Computed values

With BEEF-vdW, we obtain for ThNiSi2 [Cmcm, No. 63] a volume of 17.5 Å^3/atom.

With r²SCAN+rVV10, we obtain for Li2LaAgP2 [P3m1, No. 156] a volume of 18.1 Å^3/atom.

Calculations on W2Ni3As [P6_3/mmc, No. 194] with r2SCAN yield a volume of 12.4 Å^3/atom.

Calculations on TlCuTe [P4/nmm, No. 129] with r²SCAN+rVV10 yield a volume of 25.9 Å^3/atom.

In the lab, CeZn5 (P6/mmm) shows a volume of 18.06 Å³/atom (diffraction). With r2SCAN, we obtain for CeZn5 [P6/mmm, No. 191] a volume of 17.4 Å^3/atom.

With r²SCAN+U, we obtain for Fe2AuF3 [I-4m2, No. 119] a volume of 18.9 Å^3/atom.

Calculations on CaAgBr3 [R-3m] with optB86b-vdW yield a volume of 30.2 Å^3/atom.

With r2SCAN, we obtain for K2BeTe2 [Ibam, No. 72] a volume of 33.1 Å^3/atom.

With HSE06, we obtain for CaCdO2 [Pmmm, No. 47] a volume of 13.4 Å^3/atom.

With r²SCAN+rVV10, we obtain for Cs2Co2O5 [R-3m, No. 166] a volume of 22.9 Å^3/atom.

Calculations on Ti2O2(BO3) [C2/c, No. 15] with PBE yield a volume of 9.9 Å^3/atom.

With r²SCAN+D3, we obtain for Na2HfSe3 [C2/m] a volume of 23.1 Å^3/atom.

Calculations on NaAg4GaO4 [C222_1, No. 20] with r2SCAN yield a volume of 15.2 Å^3/atom.

Experiment gives CoS (P63/mmc) a volume of 12.66 Å³/atom (diffraction). With r²SCANh, we obtain for CoS [F-43m, No. 216] a volume of 18.7 Å^3/atom.

With r2SCAN, we obtain for Cs3Li2Mn3Se6 [F222, No. 22] a volume of 28.3 Å^3/atom.

With r2SCAN, we obtain for MnCoIrSi [P2_1/m, No. 11] a volume of 12.4 Å^3/atom.

Experiment gives Ag2Se (P212121) a volume of 19.80 Å³/atom (diffraction). Calculations on Ag2Se [P6_3/mmc, No. 194] with PBE yield a volume of 82.9 Å^3/atom.

Calculations on Zr6FeZn2 [P-62m, No. 189] with PBEsol yield a volume of 19.0 Å^3/atom.

Calculations on Ca2Zn2TiN4 [R-3m, No. 166] with r2SCAN yield a volume of 11.9 Å^3/atom.

Calculations on CrVO5 [P4/n, No. 85] with r²SCAN+U yield a volume of 12.6 Å^3/atom.

With LAK, we obtain for Li7P5 [R3m] a volume of 16.9 Å^3/atom.

Calculations on D03 FeCo3 with PBE yield a volume of 11.3 Å^3/atom.

Calculations on Al2Si2O7 [P-1, No. 2] with r2SCAN yield a volume of 10.4 Å^3/atom.

When Ba3Dy4O9 (R3) is measured, the volume is 17.13 Å³/atom (diffraction). With r2SCAN, we obtain for Ba3Dy4O9 [R3] a volume of 17.0 Å^3/atom.